{"formula": "Ti2ZnO", "sg": "Cmcm", "xc": "r2SCAN", "remark": "the magnetic order is undecided", "net spin moment [μ_B/atom]": 0.00}
{"formula": "Li2CdGeSe4", "sg": "Pmn21", "xc": "r²SCAN+rVV10", "net spin moment [μ_B/atom]": 0.00}
{"formula": "PuFeSi2", "sg": "Cmcm", "xc": "r2SCAN", "net spin moment [μ_B/atom]": 0.00}
{"formula": "V6IrAl", "sg": "Pm-3", "xc": "r2SCAN", "net spin moment [μ_B/atom]": 0.00}
{"formula": "BaMgSbF", "sg": "P4/nmm", "xc": "r2SCAN", "net spin moment [μ_B/atom]": 0.00}
{"formula": "HfTaSe4", "sg": "C2/m", "xc": "rev-vdW-DF2", "net spin moment [μ_B/atom]": 0.00}
{"formula": "CaY16Zn7S32", "sg": "P-43m", "xc": "r²SCANh", "net spin moment [μ_B/atom]": 0.00}
{"formula": "La5B4N9", "sg": "Pbcm", "xc": "r2SCAN", "net spin moment [μ_B/atom]": 0.00}
{"formula": "dhcp Sm", "xc": "r2SCAN", "remark": "4f moments left out; the magnetic order is undecided", "net spin moment [μ_B/atom]": 0.00}
{"formula": "Hf4GeC2", "sg": "Cmcm", "xc": "r²SCAN+rVV10", "net spin moment [μ_B/atom]": 0.00}
{"formula": "CeIrPH", "sg": "P4/nmm", "xc": "r2SCAN", "net spin moment [μ_B/atom]": 0.00}
{"formula": "Na4AlTiGe2O8(PO4)", "sg": "Cc", "xc": "r2SCAN", "net spin moment [μ_B/atom]": 0.00}
{"formula": "YSb3Te6", "sg": "R3m", "xc": "r²SCAN+rVV10", "net spin moment [μ_B/atom]": 0.00}
{"formula": "cubic quadruple perovskite LaMn7O12", "experimental value": "LaMn7O12 (C2/m): net moment = 0.2 μB/atom (a remanent moment, at a low temperature, by magnetisation measurements, on a polycrystal)", "xc": "r2SCAN", "net spin moment [μ_B/atom]": 1.40}
{"formula": "Ta4CoGe", "sg": "P4/mcc", "xc": "r2SCAN", "net spin moment [μ_B/atom]": 0.00}
{"formula": "Zr5Co4Ni", "sg": "C2/m", "xc": "r2SCAN", "net spin moment [μ_B/atom]": 0.00}
{"formula": "Co3Ni7", "sg": "C2/m", "xc": "r2SCAN", "net spin moment [μ_B/atom]": 1.08}
{"formula": "Al", "sg": "P63/mmc", "xc": "r2SCAN", "net spin moment [μ_B/atom]": 0.00}
{"formula": "TaNb3V4O20", "sg": "Pm", "xc": "r2SCAN", "net spin moment [μ_B/atom]": 0.00}
{"formula": "RbNiAsO4", "sg": "R-3", "xc": "HSE06", "net spin moment [μ_B/atom]": 0.00}
{"formula": "Ta3MnFe8", "sg": "P3m1", "xc": "r2SCAN", "net spin moment [μ_B/atom]": 1.66}
{"formula": "rock-salt ScN", "xc": "r²SCAN+rVV10", "net spin moment [μ_B/atom]": 0.00}
{"formula": "ordered AlSb0.5P0.5", "sg": "I-42d", "xc": "HSE06", "net spin moment [μ_B/atom]": 0.00}
{"formula": "YAlC", "sg": "Cmcm", "xc": "vdW-DF3-opt2", "net spin moment [μ_B/atom]": 0.00}
{"formula": "W3Ge4", "sg": "I4/mmm", "xc": "r2SCAN", "net spin moment [μ_B/atom]": 0.00}
{"formula": "ordered Zr0.2Ti0.8C", "sg": "I4/m", "xc": "r2SCAN", "net spin moment [μ_B/atom]": 0.00}
{"formula": "ScHf5N5", "sg": "C2/m", "xc": "LDA", "net spin moment [μ_B/atom]": 0.00}
{"formula": "CoAl6Si2", "sg": "P-62m", "xc": "r2SCAN", "net spin moment [μ_B/atom]": 0.00}
{"formula": "Ba(SCN)2", "sg": "C2/c", "xc": "r2SCAN", "net spin moment [μ_B/atom]": 0.00}
{"formula": "Sr3Au2", "sg": "R-3", "xc": "r2SCAN", "net spin moment [μ_B/atom]": 0.00}
{"formula": "Dy4Cu3Sb8", "sg": "I-42m", "xc": "r2SCAN", "remark": "4f moments left out", "net spin moment [μ_B/atom]": 0.00}
{"formula": "CuGa11Se30", "sg": "P1", "xc": "r²SCAN+rVV10", "net spin moment [μ_B/atom]": 0.00}